First-principles data

| crystal | space group | case | method | remark | result | experiment |
|---|---|---|---|---|---|---|
| carbon dioxide | Pbcn | at p = 1.5 GPa | SCAN0 | - | computed minimum direct energy gap 9.492 eV | - |
| AlGa2ScN4 | I-4 | - | GGA-PBEsol | - | computed minimum direct energy gap 3.147 eV | - |
| K2TaNbO6 | Fm-3m | - | evGW0@r2SCAN | - | computed minimum direct energy gap 3.176 eV | - |
| β-tetrathiafulvalene (C6H4S4) | - | at p = 4 GPa | r2SCAN+D3(BJ) | - | computed minimum direct energy gap 1.480 eV | - |
| C34H20F4O2 | P-1 | at p = 4.5 GPa | HISS | - | computed minimum direct energy gap 1.649 eV | - |
| C3H6CrN2O6 | P2_1/m | at p = 0.5 GPa | mBEEF | - | computed minimum direct energy gap 1.477 eV | - |
| Cd4S3Se | P3m1 | - | r²SCAN | - | computed minimum direct energy gap 1.303 eV | - |
| GeP | Cmc21 | on the lattice of SiP | HSE06+D3(BJ) | - | computed minimum direct energy gap 1.948 eV | unstrained GeP (C2/m): band gap = 0.9 eV |
| sodium trichloride | R-3m | - | evGW@r2SCAN | - | computed minimum direct energy gap 6.620 eV | - |
| C10H9N3 | P-1 | - | vdW-DF-cx | - | computed minimum direct energy gap 2.634 eV | - |
| Si2H4O2SSe | Pc | at p = 2 GPa | optB88-vdW | - | computed minimum direct energy gap 3.410 eV | - |
| TiZrK2O6 | Cm | - | GW (G0W0 from r2SCAN) | - | computed minimum direct energy gap 4.640 eV | - |
| beta-cristobalite-type germanium(IV) oxide | I-42d | - | HSE | - | computed minimum direct energy gap 5.991 eV; G_VRH 20.46 GPa; polycrystalline Young's modulus (Hill) 49.63 GPa; single-crystal elastic constant C11 65.96 GPa; single-crystal elastic constant C12 -8.59 GPa; single-crystal elastic constant C13 23.61 GPa | GeO2 (amorphous, glass): Young's modulus = 43.3 GPa; GeO2 (rutile, P42/mnm): band gap = 4.68 eV (10 K, optical absorption); GeO2 (tetragonal, P42/mnm): shear modulus = 150 GPa |
| Cd4PbSSe4 | R3m | - | mBEEF | - | computed minimum direct energy gap 0.765 eV | - |
| Zn5SrSe6 | C2/m | - | r²SCAN | - | computed minimum direct energy gap 1.574 eV | - |
| C14H14N4O6 | P-1 | - | GW (G0W0 from PBE) | - | computed minimum direct energy gap 4.480 eV | - |
| RhAuO2 | R-3m | [1-100], [0001] shear strain component = +5.4% | r²SCAN | doubtful: two programs disagree under PBEsol | computed minimum direct energy gap 1.424 eV | - |
| ScSbSe3 | P21/m | +1.6% biaxial strain in the (001) plane | LAK | - | computed minimum direct energy gap 1.207 eV | - |
| monoclinic indium orthoniobate | - | uniaxial strain ε = +0.8% along [100] | r2SCAN-L | - | computed minimum direct energy gap 3.512 eV | - |
| HgCs2Po2 | C2/m | - | HSE | - | computed minimum direct energy gap 1.794 eV | - |
| WSe2 | P-6m2 | -1.5% biaxial strain in the (0001) plane | r2SCAN+rVV10 | - | computed minimum direct energy gap 1.837 eV | unstrained WSe2 (2H, P63/mmc): smallest direct gap = 1.71 eV (77 K, A exciton transition energy, exciton binding not added) |
| HfAu2BaS4 | I222 | - | r²SCAN | - | computed minimum direct energy gap 1.951 eV | - |
| Sc4Ba3O9 | R-3 | (0001) biaxial strain, ε = -3% | PBEsol0 | - | computed minimum direct energy gap 5.832 eV | - |
| Hg5Mg2S5Se2 | Cm | - | AM05 | doubtful: the gap is so narrow that the bands may be crossed or inverted | computed minimum direct energy gap 0.083 eV | - |
| lead metastannate | P4/mbm | - | r²SCAN | - | computed minimum direct energy gap 3.124 eV | PbSnO3 (Fd-3m): band gap = 2.8 eV (powder, UV-vis diffuse reflectance) |
| C7H5NS5 | P-1 | -0.5% uniaxial strain along [100] | r2SCAN+D4 | - | computed minimum direct energy gap 1.333 eV | - |
| Ti7HfO16 | P1 | uniaxial strain ε = -2% along [001] | evGW0@r2SCAN | - | computed minimum direct energy gap 4.162 eV | - |
| Zr3HfY4O14 | R-3m | +3% (0001) biaxial strain, out-of-plane dimension fixed | PBE0@PBE | - | computed minimum direct energy gap 5.567 eV | - |
| InSc3La4O12 | P-1 | - | r²SCAN | - | computed minimum direct energy gap 4.781 eV | - |
| Mg7CdS6Se2 | P3m1 | - | GLLB-SC | - | computed minimum direct energy gap 4.286 eV | - |
| ZnTiO3 | I4/mcm | - | r2SCANh | - | computed minimum direct energy gap 2.953 eV | ZnTiO3 (R-3): band gap = 3.06 eV |
| argon | Fm-3m | at p = 4 GPa | PBEsol0 | - | computed minimum direct energy gap 11.42 eV | Ar (solid, Fm-3m) at ambient pressure: band gap = 14.17 eV (exciton absorption spectrum) |